Simulation summary

We ran PBE on Sn3Sb2 in Pn-3m (+2% biaxial strain in the (001) plane) and found that its calculated energy band gap is 0.00 eV. As measured, unstrained Sn3Sb2 (phase not stated) has a band gap of 0 eV (a metal, no gap). We ran HSE06 on ordered CuIn<sub>0.5</sub>Al<sub>0.5</sub>O<sub>2</sub> in P-3m1, #164 (in the Cu<sub>2</sub>InGaO<sub>4</sub> lattice) and found that its calculated energy band gap is 1.86 eV. We ran PBEsol on TaZr<sub>2</sub>HfN<sub>4</sub> in P3m1, #156 and found that its calculated energy band gap is 0.00 eV. We ran HSEsol on CrSi<sub>2</sub> in P6<sub>4</sub>22, #181 and found that its calculated energy band gap is 1.36 eV. Experimentally, CrSi2 (P6422) has a band gap of 0.35 eV. We ran HSE06@PBE on ordered Ga<sub>0.5</sub>In<sub>1.5</sub>O<sub>3</sub> in Pm, #6 and found that its calculated energy band gap is 2.42 eV. When WRuO<sub>5</sub> in I4mm, #107 (at a pressure of 3 GPa) is calculated with PBE, the calculated energy band gap is 0.00 eV. We ran GW (G0W0@PBE) on wurtzite AlN in P63mc and found that its calculated energy band gap is 5.50 eV. As measured, it has a band gap of 6.2 eV (2H, 300 K). When hexagonal ZnS is calculated with GW (G0W0@PBE), the calculated energy band gap is 3.44 eV. Measurements on it find a band gap of 3.91 eV (2H, 2 K, gap at Gamma). When BiMg in P-6m2, #187 ((0001) plane strained biaxially by +1%) is calculated with RPBE, the calculated energy band gap is 0.00 eV. We ran AM05 on HfZr3O8 in P-4m2 (+2.4% uniaxial strain along [110]) and found that its calculated energy band gap is 3.86 eV. When diopside (CaMgSi2O6) in C2/c (+2% biaxial strain in the (001) plane, other dimensions held) is calculated with HSE06@PBE, the calculated energy band gap is 6.96 eV. We ran HSE06@PBE on BiSb3Se4Te2 in Pm (+0.8% biaxial strain in the (001) plane) and found that its calculated energy band gap is 0.57 eV. When alpha-Ta<sub>5</sub>Si<sub>3</sub> ((001) plane strained biaxially by -1.6%) is calculated with r2SCAN, the calculated energy band gap is 0.00 eV. When unstrained Ta5Si3 (I4/mcm) is measured, the band gap is 0 eV (metallic, no gap). We ran r2SCAN on ordered Hf<sub>0.5</sub>Zr<sub>0.25</sub>Ti<sub>0.25</sub>O<sub>2</sub> in P2, #3 and found that its calculated energy band gap is 3.46 eV. We ran GW (G0W0@PBE) on rhombohedral KNbO3 in R3m and found that its calculated energy band gap is 3.64 eV. When ordered In<sub>0.25</sub>Ga<sub>0.25</sub>Al<sub>0.5</sub>P in R3m, #160 ((10-10) plane strained biaxially by +1.5%) is calculated with GW (G0W0@PBE), the calculated energy band gap is 1.72 eV.